First-principles data

CsOs2O6 in Fd-3m
functional: RPBE
formation energy: -1.1 eV/atom

Ta2NiS5 in Cmcm
functional: r²SCAN+rVV10
formation energy: -1.1 eV/atom

Fe3P in I-4
functional: vdW-DF3-opt2
formation energy: -0.4 eV/atom
experiment: formation enthalpy = -164 kJ/mol (298 K)

O'3-NaNiO2 in C2/m
functional: vdW-DF2
isotropic shear modulus: 63.2 GPa
isotropic Young's modulus: 157 GPa
isotropic Poisson's ratio: 0.243
elastic constant C11: 147 GPa
elastic constant C12: 73.9 GPa
elastic constant C13: 49.5 GPa

inverse spinel NiFe2O4 in Imma
functional: PBEsol
remark: the same as without the splitting, since it is a metal in PBEsol
highest phonon at Γ with LO-TO splitting: 622 cm⁻¹

OsSb2 in Pnnm, on the r2SCAN structure
functional: G0W0@r²SCAN
calculated least direct gap: 1.10 eV

Ba3Tb2P4S16 in Pbcn
functional: PBEsol
lattice constant a: 18.920 Å
lattice constant b: 10.203 Å
lattice constant c: 12.531 Å
experiment: a = 19.113, b = 10.261, c = 12.616 Å (293 K, diffraction, on the paper's own axes)

TmFeO3 in Pnma
functional: HSEsol
lattice constant a: 5.505 Å
lattice constant b: 7.488 Å
lattice constant c: 5.158 Å
experiment: a = 5.576, b = 7.584, c = 5.251 Å (diffraction, on the paper's own axes)

C14 ScMn2
functional: optB88-vdW
remark: in its own antiferromagnetic order
net magnetic moment: 0.0 μB/atom

NaCaB5O6(OH)6·5H2O in P-1
functional: r2SCAN
bulk modulus: 39 GPa

CaTi2O4-type MgCr2O4
functional: vdW-DF-cx
spin moment of Cr: 2.23 μB
experiment: MgCr2O4 (I41/amd): ordered moment = 1.63 μB (for Cr, neutron powder diffraction)

Nowotny–Juza LiZnP, on the r2SCAN structure
functional: QSGW with the vertex
calculated band gap: 2.2 eV
experiment: band gap = 2.04 eV (half-Heusler)

BaSm2CuO5 in Pnma
functional: PBE0
lattice constant a: 12.362 Å
lattice constant b: 5.747 Å
lattice constant c: 7.305 Å
experiment: a = 12.405, b = 5.744, c = 7.283 Å (diffraction, on the paper's own axes)

rock salt PbTe
functional: HSE06+D3
remark: of the electrons alone, at long wavelengths
refractive index: 4.91
birefringence: 0.000
experiment: refractive index = 5.5 (at 10600 nm, 298 K)

Ni3(BO3)2 in Pnnm
functional: r²SCAN+U
calculated least direct gap: 3.76 eV

ottemannite Sn2S3 in Pnma
functional: HSE06
formation energy: -0.4 eV/atom
experiment: formation enthalpy = -263.6 kJ/mol, or -0.5464 eV/atom (orthorhombic, 298 K)

CoTiO3 in R-3, on the r2SCAN+D3 structure
functional: HSE06
remark: on the structure from r²SCAN+D3
electronic permittivity: 5.27
experiment: electronic permittivity = 4.08 (ilmenite, single crystal, along c, 300 K, far-infrared reflectivity fit)

CeSn3 in Pm-3m
functional: r2SCAN
volume: 26 Å³/atom
experiment: volume = 26.14 Å³/atom (diffraction)

arcanite (K2SO4)
functional: LDA
remark: without LO-TO splitting
highest zone-center phonon frequency: 1169 cm-1
experiment: highest zone-centre phonon = 1146 cm⁻¹ (powder, Raman)

rock-salt YbSe in Fm-3m
functional: vdW-DF2
calculated band gap: 0.0 eV
experiment: optical gap = 1.5 eV (optical absorption)

chalcopyrite AgFeSe2
functional: rev-vdW-DF2
volume: 24 Å³/atom

La3LuSe6 in Pnnm
functional: BLYP
lattice constant a: 15.101 Å
lattice constant b: 18.168 Å
lattice constant c: 4.266 Å
experiment: a = 14.62, b = 17.574, c = 4.154 Å (single crystal, 193 K, single-crystal X-ray diffraction, on the paper's own axes)

KEuGeS4 in P21
functional: vdW-DF2
remark: the same as without the splitting, since it is a metal in vdW-DF2
highest phonon at Γ with LO-TO splitting: 355 cm⁻¹

alpha-Dy2S3
functional: revPBE
formation energy: -2.0 eV/atom

ZrAu2 in I4/mmm
functional: r²SCANh
net magnetic moment: 0.0 μB/atom

Li2WO3(TeO3) in P2_1/c
functional: PBEsol
lattice constant a: 5.351 Å
lattice constant b: 12.959 Å
lattice constant c: 8.493 Å
cell angle β: 125.24 degrees

filled skutterudite CeOs4P12
functional: LAK
formation energy: -0.6 eV/atom

BiTeI in P3m1
functional: PBE0
electronic permittivity: 8.68
experiment: electronic permittivity = 19 (in the basal plane)

Rb2TeI6 in Fm-3m
functional: r²SCAN0
volume: 45 Å³/atom

B1 SrTe
functional: revPBE+D3
isotropic shear modulus: 22.5 GPa
isotropic Young's modulus: 55.8 GPa
isotropic Poisson's ratio: 0.241
elastic constant C11: 92.6 GPa
elastic constant C12: 7.4 GPa
elastic constant C13: 7.4 GPa

CsCl-type YCu
functional: vdW-DF3-opt2
volume: 20 Å³/atom

NiPS3 in C2/m, on the r2SCAN+rVV10 structure
functional: CAM-B3LYP
calculated band gap: 5.8 eV
experiment: optical gap = 1.8 eV (roughly, the onset of absorption above weak d–d peaks, between 10 and 400 K, by spectroscopic ellipsometry, on a single crystal)